DFT results

Formula	Space group	Theory	Result	experiment
tetragonal As2HNa5	P4mm	PBEsol	calculated direct band gap 0.30 eV	-
Tl2Si4O9	P63/m	HSE06	calculated direct band gap 4.48 eV; calculated energy gap including spin-orbit interaction 4.21 eV	-
tetragonal BaNO2Pa	P4/mbm	HSE06	calculated direct band gap 3.49 eV	-
orthorhombic K2NiTe	Cmcm	HSE06	calculated direct band gap 1.06 eV	-
w-BN	P63mc	HSE06	calculated direct band gap 9.98 eV	BN (hexagonal (layered), P63/mmc): smallest direct gap 6.42 eV (film, 300 K, photocurrent excitation spectroscopy)
monoclinic Al2Bi2O7Sr	C2/m	HSE06	calculated direct band gap 4.18 eV	-
triclinic BNaO8Si3	P-1	HSE06	calculated direct band gap 7.39 eV	-
tetragonal GeS2	I-42d	HSE06	calculated direct band gap 3.85 eV	-
monoclinic S2Sb	C2/m	r2SCAN+rVV10	calculated direct band gap 1.26 eV	-
orthorhombic O4ScTa	Pnc2	HSE06	calculated direct band gap 5.27 eV	-
tetragonal CuGaGe2P4	I-4	HSE06	calculated direct band gap 1.61 eV; D_calc 4.29 g/cm³; formation energy ΔE_cp relative to the most competing phases -14 meV atom⁻¹	-
trigonal IPoSb	P3m1	HSE06+D3	calculated direct band gap 0.39 eV; D_calc 7.34 g/cm³; formation energy ΔE_cp relative to the most competing phases -31 meV atom⁻¹	-
cubic CaGe3Te4	Pm-3m	HSE06	calculated direct band gap 0.77 eV	-
orthorhombic K2NbO6V	Amm2	r2SCAN	calculated direct band gap 3.04 eV	-
monoclinic CdCsKPb	P21/m	r2SCAN+rVV10	calculated direct band gap 0.35 eV	-
Ag2CdTiS4	I-4	HSE06	calculated direct band gap 2.53 eV	-